Simulation summary

At the PBEsol level, HfLi8O6 (R-3, no. 148) ((0001) in-plane biaxial strain of +3%, no out-of-plane cell relaxation) shows a computed minimum direct band gap of 5.161 eV.
At the GW (G0W0@PBE) level, 2H-CuAlO2 (P63/mmc, no. 194) (at a pressure of 3 GPa) shows a computed minimum direct band gap of 3.473 eV.
According to non-SCC DFTB+LJ (tight binding), BN (P63/mmc, no. 194) ((0001) biaxial strain, ε = +0.5%) has a computed minimum direct band gap of 3.468 eV. Experimentally, BN (hexagonal layered, P63/mmc) has a smallest direct gap of 6.36 eV (film, 300 K, photocurrent excitation spectroscopy).
At the r2SCAN+rVV10 level, epsilon-InSe (P-6m2) (+2% biaxial strain in the (0001) plane) shows a computed minimum direct band gap of 0.313 eV. Experimentally, unstrained InSe (P-6m2) has a band gap of 1.31 eV (4 K, near-band-edge photoluminescence peak).